| formula | symmetry | case | functional | result | measured |
|---|---|---|---|---|---|
| BeGeCl4 | P21/m | - | vdW-DF-cx | computed bandgap 3.2 eV | - |
| InRhV<sub>2</sub>O<sub>8</sub> | C2/m | - | hybrid DFT (HSE06) | computed bandgap 3.3 eV | - |
| KBaAs | F-43m | (110) surface | r²SCAN+rVV10 | E<sub>surf</sub> 0.5 J/m2 | - |
| CuKrI | P4/nmm | - | r²SCAN+rVV10 | density 4.70 g/cm^3; energy relative to the most stable decomposition products 27 meV per atom; crystal binding energy relative to isolated atoms 2.01 eV per atom | - |
| Cd recoil in AlAs under −1% strain | - | - | VASP (LDA) | e-beam energy at the onset of atomic displacement 327 keV; Frenkel pair formation energy 3.90 eV; return barrier 0.416 eV; relaxation volume of the defect pair -9.39 Å³ | - |
| RaWOS<sub>3</sub> | P1 | - | r²SCAN+rVV10 | computed bandgap 2.2 eV | - |
| LaRu<sub>2</sub>Al<sub>3</sub> | P6/mmm | - | DFT (r2SCAN) | cell volume per atom 18 A^3/atom | - |
| Na3TcO5 | P4/nmm | - | r²SCAN+rVV10 | computed bandgap 1.8 eV | - |
| MoPoO<sub>6</sub> | R-3 | - | r²SCAN+U | net magnetization 0.0 μ_B/atom | - |
| Li7O2I3 | I4/mmm | - | r²SCAN+D4 | formation energy -1.6 eV per atom | - |
| Na4ZnBeO4 | I222 | - | DFT (r2SCAN) | computed bandgap 2.9 eV | - |
| Y2Mo4Al3B6 | R-3m | - | r²SCAN+rVV10 | net magnetization 0.0 μ_B/atom | - |
| BOCl | P21/c | - | r²SCAN+D4 | density 2.56 g/cm^3 | - |
| BaScCu<sub>4</sub> | P6/mmm | - | DFT (r2SCAN) | computed bandgap 0.0 eV | - |
| LiPtAl<sub>2</sub> | Fm-3m | - | DFT-PBE | formation energy -0.8 eV per atom | - |
| AcPt2Ge2 | I4/mmm | (213) surface | DFT (r2SCAN) | E<sub>surf</sub> 1.2 J/m2 | - |
| LaNi<sub>2</sub>B<sub>2</sub>C | I4/mmm | (112) surface, ISPIN = 1 | DFT (r2SCAN) | E<sub>surf</sub> 1.3 J/m2 | - |
| BaHo<sub>2</sub>PdO<sub>5</sub> | P4/mbm | - | DFT (r2SCAN) | cell volume per atom 14 A^3/atom | volume = 13.84 Å³/atom (diffraction) |
| GaP, doped with 10^15.6 cm⁻³ C, grown at 1000 °C with anion share 0.5 and 10^−1 bar of hydrogen, annealed at 475 °C | - | - | Our DFT code (r²SCAN) | log10 of the free hole concentration p in cm⁻³ 15.60; supersaturation of the dopant 0.187 eV | - |
| Ca<sub>4</sub>RhAu<sub>15</sub>Pb<sub>4</sub> | R3m | - | DFT (r2SCAN) | formation energy -0.4 eV per atom | - |
| ordered AlTe<sub>0.5</sub>Se<sub>0.5</sub> | P-3m1 | - | HSE06+D3 | net magnetization 0.0 μ_B/atom | - |
| Zn<sub>2</sub>P<sub>2</sub>O<sub>7</sub> | Pmn2<sub>1</sub> | - | DFT (r2SCAN) | net magnetization 0.0 μ_B/atom | - |
| BaIn<sub>2</sub>Te<sub>4</sub> | Cccm | - | the study of doping limits (r²SCAN+rVV10, against HSE06's band edges) | p-type doping limit above the VBM 0.33 eV; CBM energy minus n-type Fermi-level pinning energy -0.40 eV | - |
| ThTeF<sub>2</sub> | Pmmn | gap: HSE06, wavelength: 589, thickness: 500 | PBE with spin-orbit coupling, by independent particles and with the shift to HSE06's gap, at long wavelengths | index of refraction n(λ → ∞) at the independent-particle level with spin-orbit effects 2.72; static birefringence Δn (IPA, with SOC) 0.358 | - |